We ran LC-ωPBE on rhombohedral perovskite CsGeCl3 (on the r2SCAN+rVV10 structure) and found that its calculated smallest direct band-gap energy Eg,dir is 6.98 eV.
We ran r²SCAN+U on Ce2O3 in P-3m1 and found that its m_spin(Ce) is 0.92 μ_B.
We ran QSGW with the vertex on triclinic I5 Nb1 in P-1 (on the r2SCAN+rVV10 structure) and found that its calculated smallest direct band-gap energy Eg,dir is 1.61 eV.
In experiments on GeSe (Pnma), a = 10.818, b = 3.833, c = 4.388 Å (powder XRD, on the paper's own axes). We ran GGA-PBE on α-GeSe in Pnma and found that its cell length a is 11.178 Å and its length of lattice vector c is 4.544 Å.
We ran r²SCAN+D3 on ReB4 in P63/mmc and found that its shear modulus of a randomly oriented polycrystal is 247 GPa, its E (polycrystalline average) is 593 GPa, its isotropic Poisson's ratio is 0.199, its C11 is 613 GPa, its C12 is 126 GPa and its C13 is 120 GPa.
When double perovskite Ba2MgWO6 in Fm-3m (on the r2SCAN structure) is calculated with LC-ωPBE, the calculated bandgap is 9.78 eV.
In experiments on K2Ca(CO3)2 (R-3m), the bulk modulus is 46.9 GPa (single crystal, 295 K, single-crystal and powder synchrotron XRD in a diamond anvil cell). When K2Ca(CO3)2 in R-3m is calculated with B3LYP, the bulk modulus K is 44 GPa.
When orthorhombic K1 O10 V4 in Cmcm is calculated with revPBE+D3, the m_spin(V) is 0.19 μ_B.
We ran vdW-DF2 on Zn2P2S6 in C2/m and found that its E_f is -0.42 eV/atom.
As measured, Sb5O7I (P21/c) has an optical gap of 3.3 eV (2MC, single crystal, 298 K, optical absorption edge). When Sb5O7I in P21/c is calculated with B3LYP, the calculated bandgap is 3.91 eV.
As measured, SrMg3SiN4 (I41/a) has a volume of 12.40 Å³/atom (293 K, diffraction). We ran GGA-PBEsol on SrMg3SiN4 in I41/a and found that its V/N is 12.5 A^3/atom.
When Ti2AlN MAX phase is calculated with MS2, the V/N is 13.0 A^3/atom.